When ordered CaMgSi0.5Ge0.5 [Pmc2_1, No. 26] is calculated with r²SCAN, the calculated band gap E_g is 0.15 eV. In the lab, unstrained SiC (33R, R3m) shows a = 3.08, c = 83.1 Å. In the lab, unstrained SiC (moissanite, P63mc) shows a density of 3.22 g/cm³ (single crystal). We ran GGA-PBEsol on 33R-carborundum (under biaxial strain of -0.5% in the (11-20) plane) and found that its lattice parameter a is 3.069 Å, its lattice constant c is 82.68 Å, its density is 3.248 g/cm3, its average nearest-neighbor distance ⟨d_NN⟩ is 1.878 Å, its shortest C–X distance (X in the first shell) is 1.877 Å and its maximum distance from C to its first-shell neighbors is 1.886 Å. Experiment gives unstrained RuB2 (Pmmn) a volume of 8.97 Å³/atom (diffraction). We ran GGA-PBEsol on ReB2-type ruthenium diboride [P6_3/mmc, No. 194] (uniaxial strain ∥ [0001]: -1%) and found that its mean atomic volume is 8.7 Å³/atom. When SrMg5 [F-43m, No. 216] is calculated with LDA, the softest optical mode frequency at q = 0 (negative if unstable) is 103.8 cm⁻¹. When InB3Sb4 [Cm] is calculated with MACE-MPA-0 (machine-learned potential), the softest optical mode frequency at q = 0 (negative if unstable) is 53.80 cm⁻¹. When CuAlSeS [Pm, No. 6] is calculated with GGA-PBEsol, the electron band mass is 0.66 m₀. We ran PET-OMat-S+D3(BJ) (machine-learned potential) on Al3PAsSb [Cm, No. 8] (remark: without LO-TO splitting) and found that its highest Γ-point phonon frequency is 423 cm⁻¹. We ran GGA-PBEsol on Sc2TiCu3 [Cmmm, No. 65] and found that its bulk elastic modulus is 110 GPa.